Within HISS+SOC, CdHfF6 (Fm-3m) is found to have a computed smallest direct gap of 9.560 eV.

A nanosheet of ordered Hf0.5Zr0.25Ti0.25Se2 (P2/m) (2-layer-thick film) was studied in HISS+SOC, where its computed smallest direct gap equals 0.948 eV.

CdIn4SSb4(11-20) (R3m) (film thickness 4.5 Å) was studied in r²SCAN, where its computed smallest direct gap equals 1.695 eV.

OPoSr2 (P4/nmm) was studied in GGA-PBEsol, where its computed smallest direct gap equals 1.692 eV.

A nanosheet of ordered Sn0.6Ge0.4Se2 (C2/m) (1L) was studied in r2SCAN+D3(BJ), where its computed smallest direct gap equals 0.550 eV.

The (010) surface of Ag2SnSe2Te (Cmc21) (11.3 Å film) was studied in GGA-PBEsol, where its computed smallest direct gap equals 0.488 eV.

the barium calcium sulfide Ba2CaS3 (Immm) was studied in TASK, where its computed smallest direct gap equals 3.722 eV.

The (11-20) facet of cesium tin antimonide CsSnSb (P63mc) (film thickness 6.7 Å) was studied in GGA-PBEsol, where its computed smallest direct gap equals 0.672 eV.

The (100) surface of MgGa2SiN4 (I-42m) (11.4 Å film) was studied in HSE06, where its computed smallest direct gap equals 1.072 eV.

Within r²SCAN, the (100) facet of calcium lead telluride Ca4PbTe5 (I4/mmm) (film thickness 6.7 Å) (remark: doubtful: the gap is so narrow that the bands may be crossed or inverted) is found to have a computed smallest direct gap of 0.333 eV.

intermetallic Li4SrBi2(11-20) (R-3m) (film thickness 7.2 Å) was studied in r²SCAN, where its computed smallest direct gap equals 0.805 eV.

The (11-20) surface of SrIn2N2 (P63/mmc) (7.0 Å film) was studied in BEEF-vdW, where its computed smallest direct gap equals 0.234 eV.

Within HSE12, the (010) surface of Ga2Ge2O7 (C2/m) (12.8 Å film) is found to have a computed smallest direct gap of 5.157 eV.

Within HSE06, the (110) facet of rubidium silver telluride RbAg3Te2 (C2/m) (film thickness 4.3 Å) is found to have a computed smallest direct gap of 2.657 eV.

Within r²SCAN, IN3Rb2(100) (P4/mbm) (film thickness 15.5 Å) is found to have a computed smallest direct gap of 4.602 eV.

Within BEEF-vdW, the (11-20) surface of SrRhO6I (P312) (10.4 Å film) is found to have a computed smallest direct gap of 0.856 eV.

Within HSE06, Ag2GeHgS3Te(010) (Cm) (film thickness 8.0 Å) is found to have a computed smallest direct gap of 2.201 eV.

Within HISS, ClLuO3Se(010) (Pnma) (film thickness 6.8 Å) is found to have a computed smallest direct gap of 7.044 eV.

Within HSE06, the (100) facet of mercury zinc telluride Hg2ZnTe3 (I-4m2) (film thickness 11.2 Å) is found to have a computed smallest direct gap of 1.322 eV.

Within vdW-DF3-opt1, HI2K(100) (I4/mcm) (film thickness 3.9 Å) is found to have a computed smallest direct gap of 4.002 eV.

BaHfSe3 (Cmcm) was studied in WC, where its computed smallest direct gap equals 0.461 eV.

The (11-20) facet of potassium bismuth selenide KBiSe2 (R3m) (film thickness 8.4 Å) was studied in r²SCAN, where its computed smallest direct gap equals 2.131 eV. In the lab, bulk KBiSe2 (alloy, Fm-3m) shows a band gap of 0.84 eV (diffuse reflectance).

BiSO3F (P21/m) was studied in HSE06, where its computed smallest direct gap equals 4.511 eV.

Within r²SCAN, the (110) facet of barium yttrium silver selenide BaYAgSe3 (Cmcm) (film thickness 12.1 Å) is found to have a computed smallest direct gap of 2.012 eV.